Benchmark for KClO3 (Pnma)

Volume: calculated: DFT (LDA) 15.58 Å³/atom; DFT-PBE 18.72 Å³/atom; DFT-r2SCAN 17.03 Å³/atom; PET-MAD-S 1.6 (machine-learned potential) 17.14 Å³/atom; SevenNet-0 (machine-learned potential) 18.54 Å³/atom; MACE-MPA-0 (machine-learned potential) 19.17 Å³/atom; DFT-PBEsol 17.26 Å³/atom | experiment: 17.35 Å³/atom (296 K, diffraction)